crystal & symmetry & system & functional & remark & result & experiment \\
\hline
beta-Y2Si2O7 & C2/m & - & SevenNet-0 (machine-learned potential) & - & volume 13 Å³/atom & volume 12.92 Å³/atom (280 K, diffraction) \\
BaBr$_{3}$Cs & Pnma & - & LAK & - & volume 42 Å³/atom & - \\
HfO$_{6}$Sr$_{2}$Ti & P4/mmm & [100] axis strained uniaxially by +1.5% & GGA-PBEsol & - & lattice constant c 4.009 Å; density 6.416 g/cm³; mean distance to the nearest neighbour 2.138 Å; shortest distance from Hf to its first shell of neighbours 2.005 Å; longest distance from Hf to its first shell of neighbours 2.056 Å; mean transverse strain -0.375 % & - \\
Hf4WC5 & R-3m & +2.4% uniaxial strain along [0001], other dimensions held & r²SCAN & - & density of states within about 0.2 eV of the Fermi level 0.168 states/eV per atom & - \\
CaMgSeTe & R3m & - & LDA (VWN) & - & hole mass (harmonic mean over directions) 0.362 m_e & - \\
CuInO$_{3}$ & R3m & - & GGA-PBEsol & - & lattice constant a 3.400 Å; lattice constant c 16.96 Å; density 6.639 g/cm³; mean distance to the nearest neighbour 1.940 Å; shortest distance from In to its first shell of neighbours 2.156 Å; longest distance from In to its first shell of neighbours 2.223 Å & - \\
As$_{2}$CaMg$_{2}$ & P-3m1 & biaxially strained by -0.8% in the (0001) plane & WC & - & computed band gap 1.2 eV & - \\
diantimony triselenide (Sb$_{2}$Se$_{3}$) & - & isolated sheet & GGA-PBEsol & - & ionization energy 5.4 eV & - \\
O$_{6}$Sr$_{2}$TiZr & I4/m & - & SevenNet-0 (machine-learned potential) & - & energy relative to the Pmm2 structure -23.59 meV/atom & - \\
LaO$_{6}$Sc$_{2}$Y & P4/mmm & - & GGA-PBEsol & - & computed smallest direct gap 2.503 eV & - \\
zinc-blende gallium mononitride & F-43m & - & PET-OMAD-S (machine-learned potential) & - & volume 11 Å³/atom & GaN (P63mc): volume 11.52 Å³/atom (diffraction) \\
C$_{4}$HfNbTa$_{2}$ & Pmm2 & - & PET-OMAD-S (machine-learned potential) & - & bulk modulus 280 GPa & - \\
Se$_{2}$Te$_{2}$VW & - & isolated sheet & GGA-PBE & - & density of states within about 0.2 eV of the Fermi level 0.490 states/eV per atom & - \\
Ta4AlC3 & P63/mmc & +2.4% biaxial strain in the (0001) plane, other dimensions held & r²SCAN & - & mean distance to the nearest neighbour 2.306 Å; shortest distance from Ta to its first shell of neighbours 2.195 Å; longest distance from Ta to its first shell of neighbours 2.279 Å & - \\
As$_{2}$EuGa$_{2}$ & P2/m & - & PBE+U & - & net moment 1.4 μB/atom & - \\
MgO$_{2}$Zn & P-4m2 & - & SCAN & - & volume 12 Å³/atom & - \\
CN$_{3}$Nb$_{3}$Ta & R3m & - & GGA-PBE & - & volume 11 Å³/atom & - \\
HfO$_{6}$Zr$_{2}$ & P-3m1 & - & r²SCAN & - & computed smallest direct gap 4.166 eV & - \\
GeTi & F-43m & in the unit cell of SnGe & LAK & - & computed smallest direct gap 0.747 eV & - \\
HgPbS2 & P4/mmm & - & GGA-PBEsol & - & bulk modulus 66 GPa & - \\
Co$_{2}$Ni$_{9}$Pt & P4/mmm & - & PET-OMat-S (machine-learned potential) & - & bulk modulus 198 GPa & - \\
Ba$_{2}$O$_{6}$SnTi & P4/mmm & biaxially strained by -2% in the (001) plane & GGA-PBE & doubtful & mean electron mass 0.41 m_e & - \\
CoMnNi$_{3}$Pd$_{3}$ & P-4m2 & biaxially strained by +0.5% in the (001) plane & PET-OMat-S (machine-learned potential) & - & energy relative to the unstrained cell 0.412 meV/atom; mean in-plane stress, positive in tension 1.005 GPa & - \\
NaCsGeF6 & F-43m & - & GGA-PBEsol & - & bulk modulus 29 GPa & - \\
Sb$_{2}$SnTe$_{4}$ & - & isolated sheet, under an in-plane biaxial strain of +3% & LDA & - & computed band gap 0.4 eV & - \\
Bi$_{2}$Co$_{3}$Te$_{2}$ & C2/m & - & GGA-PBE & - & computed band gap 0.0 eV & - \\
Cu$_{7}$Ni & C2/m & - & EAM (force field) & - & volume 12 Å³/atom & - \\
Ba$_{2}$CaMoO$_{6}$ & I4/m & - & vdW-DF-C09 & - & bulk modulus 123 GPa & - \\
Os$_{2}$Si$_{2}$Th & I4/mmm & [001] axis strained uniaxially by -1.5% & LDA & - & density of states within about 0.2 eV of the Fermi level 0.502 states/eV per atom & - \\
marshite (copper monoiodide) & - & biaxially strained by -1.5% in the (111) plane & PBEsol+D3 & - & computed band gap 1.6 eV & unstrained CuI (sphalerite, F-43m): band gap 2.95 eV (298 K, direct) \\
W3MoSe8 & P-6m2 & -3% biaxial strain in the (0001) plane & GFN1-xTB (tight binding) & - & hole mass (harmonic mean over directions) 0.990 m_e; energy relative to the unstrained cell 21.39 meV/atom; mean in-plane stress, positive in tension -6.336 GPa & - \\
GaSc4N5 & I4/m & - & GGA-PBEsol & without LO-TO splitting & top optical phonon 570 cm-1 & - \\